DFT results

[BEEF-vdW] PoTeSe4 (P2/m), +5.4% shear strain between [100] and [010] (remark: without LO-TO splitting): highest Γ-point phonon frequency = 198 1/cm
[DFT (LDA)] Cs2AsF5 (I4mm, #107): Hill shear modulus = 7.89 GPa, VRH-averaged elastic modulus E = 21.18 GPa, C11 = 31.13 GPa, C12 = 15.51 GPa, C13 = 18.68 GPa
[DFT (LDA)] Zr3S4Te2 (P-3m1, #164) (remark: without LO-TO splitting): highest Γ-point phonon frequency = 331 1/cm
[DFT-PBEsol] Pb2MgSSe2 (Imm2, #44) (remark: without LO-TO splitting): highest Γ-point phonon frequency = 218 1/cm
[DFT-r2SCAN] Hf-Ru-Pd-Ga compound HfRuPdGa (I-4m2, #119): ρ = 12.14 g/cm^3, mean nearest-neighbour (NN) spacing = 2.740 Å, cell length a = 4.227 Å, lattice parameter c = 6.979 Å, avg. NN distance at the Hf site (12 neighbors) = 2.823 Å
[vdW-DF-cx] Ti3Ni2Ga (P4/mmm): mean atomic volume = 13.9 Å³/atom
[r²SCAN+D3(BJ)] CaPt2Zn3 (P6/mmm): formation energy per atom = -0.69 eV/atom
[HSE12s] ferrous oxide (FeO) (Cmc2_1, #36), at the lattice parameters of MnO (remark: doubtful: it relaxed to a cell whose proportions differ from the given one's by over 8%): largest local magnetic moment (spin contribution) = 3.535 μB [experiment: FeO (Fm-3m): ordered moment = 4.03 μB (for Fe, for the composition Fe₀.₉₉O, at 8 K, by neutron diffraction, on a powder)]
[HISS] strontium scandium fluoride SrScF5 (P-1, #2): calculated bandgap energy = 8.92 eV
[DFT-r2SCAN] sodium tantalum oxide NaTaO2 (P6_3/mmc, #194): electron effective mass = 1.15 mₑ
[AM05] K2GeClBr3 (Immm, #71), at the lattice parameters of Rb2GeClBr3: calculated bandgap energy = 1.22 eV
[PET-MAD-S 1.6 (machine-learned potential)] CsKBr2 (R-3m), at 3 GPa: lowest ω_opt(Γ) (< 0 if imaginary) = 78.95 1/cm
[HSE06+BSE] potassium azide (KN3) (P4/mmm, #123): binding energy of the lowest Q = 0 exciton = 2.934 eV
[WC] WRu4Al3 (I4/mmm): near-Fermi-level density of states (DOS, window half-width ≈ 0.2 eV) = 0.343 states/eV per atom
[DFT-PBEsol] cobalt monoaluminide (CoAl) (Pmmn, #59): near-Fermi-level density of states (DOS, window half-width ≈ 0.2 eV) = 0.867 states/eV per atom, Fermi velocity averaged over the Fermi surface = 2.097 10⁵ m/s, spin polarization near E_F = -9.00 %, largest local magnetic moment (spin contribution) = 0.109 μB
[OFR2] ordered Cs0.75K0.25H (Cmmm, #65) (remark: doubtful): hole effective mass (harmonic mean over directions) = 0.739 mₑ
[DFT-HSE06] ZnV4GaC2 (P-6m2): mean atomic volume = 11.7 Å³/atom
[DFT (LDA)] ordered Si0.5Sn0.5 (P6_3mc, #186), under biaxial strain of -0.5% in the (0001) plane: mean atomic volume = 25.6 Å³/atom
[r²SCAN+SOC] hafnium zirconium gallium nitride Hf2Zr4Ga3N3 (P1, #1): formation energy per atom = -1.23 eV/atom
[BEEF-vdW] Sc4In2GaN7 (R3m): calculated bandgap energy = 1.07 eV
[vdW-DF2] Ba2CuO2Br (R-3m, #166): calculated smallest direct gap = 2.480 eV
[SevenNet-0+D3(BJ) (machine-learned potential)] Al2SnSi3O11 (P1): mean atomic volume = 13.6 Å³/atom
[DFT-r2SCAN] SnSiGe2 (Pmn21): formation energy per atom = 0.08 eV/atom
[DFT-r2SCAN] VMoIr6 (Fm-3m): longitudinal sound velocity v_l (polycrystalline) = 5.909 km s⁻¹, isotropic aggregate V_S = 3.483 km s⁻¹, Debye temperature (elastic) = 474.4 K
[DFT-PBEsol] cubic barium dichloride (Fm-3m, #225): highest Gamma-point phonon wavenumber of the calculated cell = 190.2 1/cm
[PET-MAD-S 1.6 (machine-learned potential)] B4P2AsSb (P-4m2), -3% uniaxial strain along [001]: mean atomic volume = 13.4 Å³/atom
[r²SCAN+SOC] La-Au compound La2Au (Fm-3m, #225) (remark: doubtful): Fermi velocity averaged over the Fermi surface = 2.797 10⁵ m/s
[DFT-PBEsol] L12 NbRh3, +3% (110) biaxial strain, out-of-plane dimension fixed (remark: without LO-TO splitting): highest Γ-point phonon frequency = 210 1/cm
[DFT-HSE06] NaC2S2 (C2/m, #12): calculated smallest direct gap = 1.976 eV
[r²SCAN+D3(BJ)] TiSe2I2 (C2/m, #12): formation energy per atom = -0.93 eV/atom
[DFT-r2SCAN] KRbTl2O2 (Cm), -0.8% biaxial strain in the (010) plane: largest Rb–ligand distance in the first coordination shell = 2.824 Å, out-of-plane strain normal to (010) = 0.404 %
[DFT-r2SCAN] strontium palladium bromide SrPdBr6 (R-3, #148): formation energy per atom = -1.16 eV/atom